Computed values

According to DFT-HSE06, Ba₄RhP (C2/m) (remark: doubtful: it includes the strain energy of another functional's geometry) has a formation enthalpy of -0.6 eV/atom.
At the DFT-r2SCAN level, FeInO4 (I41md) shows a largest on-site spin moment of 2.357 μB.
At the DFT-PBEsol level, GaTaO4 (P1) shows a conduction-band effective mass of 2.68 m_e.
According to rVV10, NbSTe (Cm) (P = 6 GPa) has a calculated energy gap of 0.0 eV.
In experiments on CuInS2 (I-42d), the volume is 21.22 Å³/atom (diffraction). At the PET-OMat-S (machine-learned potential) level, CuAu-ordered CuInS₂ (P-4m2) shows a cell volume per atom of 22 Å³/atom.
At the DFT-r2SCAN level, V4CoNi4 (I4/mmm) shows a formation enthalpy of -0.1 eV/atom.
According to DFT-PBEsol, NiCdF6 (R-3) (-1% uniaxial strain along [0001]) has a calculated energy gap of 1.3 eV.
According to SCAN, PbSrSbBr (R3m) has a harmonic average of the effective mass of holes over crystal directions of 0.486 m_e and a median of the optical transition energies of 3.502 eV.
At the PET-OMAD-S (machine-learned potential) level, La2Ir3CuGa4 (P-4m2) shows a cell volume per atom of 18 Å³/atom.
At the DFT-HSE06 level, ZrPt₃SSe₇ (Cm) (remark: doubtful: it includes the strain energy of another functional's geometry) shows a formation enthalpy of -0.7 eV/atom.
According to TASK, ZrIrNiSn (R3m) (uniaxial strain ∥ [11-20]: +2.4%) has a density of electronic states g(E) within roughly 0.2 eV on either side of the Fermi level of 0.708 states/eV per atom and an average band velocity magnitude at EF of 3.348 10⁵ m/s.
Experimentally, C10H8N2 (P21/c) at ambient pressure has a volume of 10.67 Å³/atom (100 K, diffraction). At the rVV10 level, C₁₀H₈N₂ (P2₁/c) (P = 1.5 GPa) shows a cell volume per atom of 9 Å³/atom.
At the DFT-PBEsol level, Hf₃Zr₂RuN₆ (P3m1) shows a density of electronic states g(E) within roughly 0.4 eV on either side of the Fermi level of 0.369 states/eV per atom.
At the PET-OMat-S (machine-learned potential) level, PtCu2Al3 (P-3m1) shows a cell volume per atom of 14 Å³/atom.
At the DFT-PBEsol level, MgZrIrAl (F-43m) shows a C44 of 101.7 GPa, a ν (Hill average) of 0.312, a polycrystalline longitudinal sound velocity of 5.280 km/s, a polycrystalline transverse sound velocity of 2.761 km/s and a θD^el of 362.3 K.
At the DFT-r2SCAN level, Rh₈Cu (I4/mmm) (P = 16 GPa) shows a dilatation ΔV/V of -5.190 %.